Hf4NbC4 (space group I4/m) (-3% biaxial strain in the (001) plane) was studied in TPSS, where its DOS within ~0.2 eV of E$_{F}$ equals 0.441 states/eV per atom. Within SevenNet-l3i5 (machine-learned potential), RhCo$_{2}$Fe (space group I-4m2) is found to have a V/N of 11.5 Å3/atom. Within r²SCAN, V8O15 (space group P-1) (+0.75% uniaxial strain along [010]) is found to have a lattice parameter along the a axis of 5.410 angstrom, a b-axis lattice constant of 7.043 angstrom, a lattice parameter c of 13.11 angstrom, a density ρ of 4.707 g/cm³, a ⟨d$_{NN}$⟩ of 1.856 angstrom and a smallest first-neighbour distance of vanadium of 1.727 angstrom. As measured, V8O15 (P-1) has a = 5.431, b = 7.015, c = 13.147 Å (single crystal, single-crystal X-ray diffraction, on the paper's own axes). ordered Mg$_{0.5}$Zn$_{0.5}$TeO$_{4}$ (space group P2) was studied in HSE06@PBE, where its calculated E$_{g}$ (direct) equals 3.141 eV. Within MACE-MPA-0 (machine-learned potential), GaNi$_{2}$Ru (space group P4/mmm) is found to have a ΔE$_{f}$ of -0.13 eV atom⁻¹. Within LDA, TcPdO4 (space group P21/c) (+1.5% biaxial strain in the (001) plane) is found to have a DOS within ~0.4 eV of E$_{F}$ of 0.556 states/eV per atom. Ni$_{6}$CrSb (space group P4/mmm) was studied in GGA-PBEsol, where its lattice parameter along the a axis equals 3.600 angstrom, its lattice parameter c equals 7.143 angstrom, its density ρ equals 9.433 g/cm³, its ⟨d$_{NN}$⟩ equals 2.481 angstrom, its smallest first-neighbour distance of antimony equals 2.546 angstrom and its maximum first-shell bond length around antimony equals 2.615 angstrom. A15 IrNb$_{3}$ (biaxially strained by +2.4% in the (111) plane) was studied in HSE, where its calculated band-gap energy equals 0.00 eV. In experiments on unstrained IrNb3 (Pm-3n), the band gap is 0 eV (a metal, no gap). Within MACE-MPA-0 (machine-learned potential), Al$_{2}$In$_{2}$NAs$_{3}$ (space group Pmm2) (under uniaxial strain of -2% in the [001] direction) is found to have a strain energy of 1.170 meV/atom and a uniaxial stress (+ tensile, − compressive) of -0.815 GPa. PtTiS$_{2}$Se$_{2}$ (space group P-3m1) was studied in vdW-DF-cx, where its calculated band-gap energy equals 0.00 eV. Within vdW-DF2, ZrNb2Mn (space group P4/mmm) is found to have a DOS within ~0.2 eV of E$_{F}$ of 1.043 states/eV per atom, a ⟨v$_{F}$⟩ of 3.371 10⁵ m/s, a modulus of rigidity (Hill average) of 38.44 GPa, an E$_{VRH}$ of 105.8 GPa, an elastic stiffness c11 of 246.6 GPa and an elastic stiffness c12 of 78.02 GPa. Within GLLB-SC, a free-standing 2D crystal of InSiTe$_{3}$ is found to have a m$_{h}$* (harmonic average over directions) of 0.358 m_0. Within r²SCAN, ordered Ta$_{0.5}$Nb$_{1.5}$RuSi$_{2}$ (space group Cm) is found to have a Ru-site bond length averaged over the 4 nearest neighbours of 2.332 angstrom. Within GGA-PBEsol, kesterite-type ZnCu$_{2}$GeTe$_{4}$ (pressure: 4.5 GPa) is found to have a V/N of 24.8 Å3/atom. Within r²SCAN, GaAgCl$_{3}$Br (space group P1) is found to have a K$_{0}$ of 8 GPa. Within r2SCAN+SOC, Ca5Cd (space group C2/m) is found to have a ΔE$_{f}$ of -0.10 eV atom⁻¹. MnCuSrGe$_{2}$ (space group I-4m2) (under uniaxial strain of +3% in the [001] direction) was studied in HSEsol (remark: doubtful), where its V/N equals 19.5 Å3/atom. Within BEEF-vdW, AgMg$_{2}$Sr (space group Cmcm) is found to have a V/N of 27.8 Å3/atom. Within LDA, AgZrHf (space group P4/mmm) is found to have a DOS within ~0.2 eV of E$_{F}$ of 0.536 states/eV per atom. Within r²SCAN, CuPtZr$_{4}$ (space group I422) (biaxially strained by +2% in the (100) plane) is found to have a V/N of 20.0 Å3/atom. Within PET-MAD-S 1.6 (machine-learned potential), Zn$_{3}$Hg$_{3}$S$_{2}$Se$_{4}$ (space group P3m1) is found to have a ΔE$_{f}$ of -0.54 eV atom⁻¹. Al$_{4}$CuCo$_{5}$ (space group P4/mmm) (at the lattice parameters of Ir$_{5}$CuAl$_{4}$) was studied in PBEsol+SOC, where its magnetization M equals 0.11 μB per atom. ordered CaCd$_{0.5}$Zn$_{0.5}$Se$_{2}$ (space group I-42m) was studied in r²SCAN, where its ΔE$_{f}$ equals -1.35 eV atom⁻¹. CoZrGe$_{2}$ (space group P4/nmm) was studied in MACE-MPA-0 (machine-learned potential), where its ΔE$_{f}$ equals -0.54 eV atom⁻¹. Within MACE-MPA-0 (machine-learned potential), Ag5Cu2Au (space group Pmm2) is found to have a V/N of 16.5 Å3/atom. Si3CO8 (space group C2) was studied in GGA-PBEsol, where its K$_{0}$ equals 58 GPa. In6MoO12 (space group R-3) was studied in HSE, where its calculated band-gap energy equals 3.74 eV. Within rVV10, Ni2MoS2Se4 (space group P3m1) (on the lattice of V2MoS2Se4) is found to have a calculated band-gap energy of 0.00 eV. Within HSE, L10 FeNi (shear strain of +4.5% between the [001] and [110] directions) is found to have a magnetization M of 1.83 μB per atom. In experiments on unstrained Fe0.5Ni0.5 (alloy, Fm-3m), the saturation moment per atom is 1.65 μB (magnetisation). Within GGA-PBEsol, ordered InGa$_{0.5}$Al$_{0.5}$O$_{3}$ (space group Cm) (remark: doubtful) is found to have a m$_{h}$* (harmonic average over directions) of 2.014 m_0. Within HSE, PdSrO$_{3}$ (space group P6$_{3}$/mmc) is found to have a density ρ of 5.936 g/cm³, a ⟨d$_{NN}$⟩ of 2.136 angstrom, a lattice parameter along the a axis of 5.464 angstrom, a lattice parameter c of 5.237 angstrom and a Pd-site bond length averaged over the 6 nearest neighbours of 1.987 angstrom. Within GGA-PBEsol, HgZnS2 (space group R3m) is found to have a calculated band-gap energy of 0.35 eV.